Calculated properties

formula & space group & theory & volume per atom [A^3/atom] & experimental value \\
\hline
CuMo2O7 & P21 & r2SCAN & 11.3 & - \\
La$_4$C & P31m & r2SCAN & 31.4 & - \\
KAg2I3 & P21/m & HSEsol & 39.1 & - \\
BaZnS$_2$ & Pnma & r2SCAN & 24.9 & - \\
LaRh2Si & Cmcm & r2SCAN & 18.8 & - \\
orthorhombic CeCu2Al5 & Immm & r2SCAN & 17.2 & - \\
LiBaFeSe3 & C2/m & r²SCAN+rVV10 & 25.1 & - \\
BiCdO2I & Cc & r²SCAN+rVV10 & 21.4 & - \\
LiBr·H$_2$O & Pmma & PBE & 13.3 & LiH2BrO (Cmcm): volume = 12.80 Å³/atom (diffraction) \\
TlMnCl$_3$ & Pnma & r²SCAN+U & 25.5 & - \\
Hf$_2$TeBr$_6$ & C2/m & r²SCAN+rVV10 & 32.1 & - \\
FrRaBiThO$_6$ & P4$_2$/mmc & r2SCAN & 17.5 & - \\
Li$_3$Si & C2/m & PBE & 14.5 & - \\
HgFe$_2$OF$_5$ & I$\bar{4}$m2 & r²SCAN+U & 15.8 & - \\
AgInOCl$_2$ & Pmmn & r²SCAN+rVV10 & 20.2 & - \\
GdRuAl$_4$Ge$_2$ & R$\bar{3}$m & r2SCAN & 19.2 & - \\